Simulation summary

vdW-DF run on WMoSe₂Te₂ (C2/m) (remark: doubtful: it includes the strain energy of another functional's geometry) finished: ΔHf = -0.23 eV atom⁻¹
AM05 run on (100) ScRhCuSi₂ surface (I4̄m2), 7.7 Å film finished: calculated energy band gap = 0.00 eV
PET-MAD-S 1.6 (machine-learned potential) run on ordered Hf₁.₅Ti₂.₅Ru (P1) finished: transverse acoustic velocity vT in polycrystalline form = 2.576 km s⁻¹, ΘD (elastic) = 329.1 K
LDA run on B2 PtAl (Pm-3m) finished: volume = 14.1 Å^3/atom
r²SCAN run on (010) CaCuBi surface (Pnma), 4.6 Å film (remark: doubtful) finished: surface energy = 0.78 J m⁻²
HSE run on (010) ZnBi₂F₈ surface (C2/m), 11.0 Å film (remark: doubtful: the cell may not be fully relaxed) finished: calculated energy band gap = 5.74 eV
TPSS run on CaSn₂O₃ (Pnma), two-dimensional structure, 1 layer (remark: doubtful: it includes the strain energy of another functional's geometry) finished: ΔHf = -1.92 eV atom⁻¹
GGA-PBEsol run on VSiO₃, slab cut parallel to the (001) plane, about 10 Å thick (on the ordered crystal's own axes), with Se for the outermost O finished: WF = 4.49 eV
r²SCAN+rVV10 run on Ti₂Co₃Si (P6₃/mmc), Ti-site Zr, 1 in 12 finished: DOS near EF (about ±0.4 eV) = 0.940 states/eV per atom
GGA-PBEsol run on Ta₅Mo₃ (Pmm2), Mo-site Nb (next to 2 Mo and 6 Ta), 1 in 12 finished: DOS near EF (about ±0.4 eV) = 0.921 states/eV per atom
PET-OMAD-S (machine-learned potential) run on (112̄0) MgZn₃Se₃Te surface (P3m1), 4.1 Å film finished: surface energy = 0.30 J m⁻²
HSE run on Mg₂PN₃ (Cmc2₁), P-site Co, 8.33% Co finished: calculated largest eigenvalue gap in the neighborhood of the Fermi level = 2.455 eV, calculated energy gap between occupied and unoccupied states = 2.455 eV [observed: undoped Mg2PN3 (Cmc21): band gap = 5.3 eV (powder, N K-edge X-ray emission and absorption spectroscopy)]
r²SCAN+D3(BJ) run on Ti₂TaSi₆ (C222) finished: volume = 13.9 Å^3/atom
optPBE-vdW run on Ac₂ZnMnO₆ (C2/m), neutral F interstitial, 30-atom cell finished: net spin magnetization integrated over the cell = 7.998 Bohr magnetons, highest spin moment of any atom = 2.645 Bohr magnetons
r²SCAN+D3(BJ) run on ordered ZrS₁.₅Se₀.₅ (C2/m) (remark: doubtful) finished: conduction-band effective mass = 0.49 mₑ
r²SCAN run on (100) Ag₂Al₂SSe₃ surface (C2), 10.8 Å film finished: surface energy = 0.77 J m⁻²
HSE run on (010) Pb₃SnS₄ surface (P2₁/m), 8.3 Å film finished: surface energy = 0.14 J m⁻²
MVS run on Zr₄CN₃ (P4/mmm) finished: calculated energy band gap = 0.00 eV
HSE run on (100) ordered Mg₀.₂Cd₀.₈S surface (I4̄m2), 6.2 Å film finished: calculated energy band gap = 2.84 eV
HSE run on SrIrCoO6 (P312), neutral O interstitial, 27-atom cell finished: net spin magnetization integrated over the cell = 6 Bohr magnetons, highest spin moment of any atom = 0.880 Bohr magnetons
GGA-PBEsol run on Na₂TiTeO₆ (R3), O-site S (site 2 of 2), 1 in 18 finished: calculated largest eigenvalue gap in the neighborhood of the Fermi level = 1.712 eV, calculated energy gap between occupied and unoccupied states = 1.712 eV
mBEEF run on ScIr₂Ga₄ (R3̄m), Ga-site Si (10-fold site), 1 in 16 finished: DOS near EF (about ±0.4 eV) = 0.415 states/eV per atom
r²SCAN run on Mo2CrRuN4 (P-3m1), O substituting for N (next to 3 Mo and 3 Ru), 1 in 16 finished: ΔE_sub = -2.91 eV
GGA-PBEsol run on Y8Ru (P-62m), neutral He interstitial, 27-atom cell finished: DOS near EF (about ±0.4 eV) = 1.187 states/eV per atom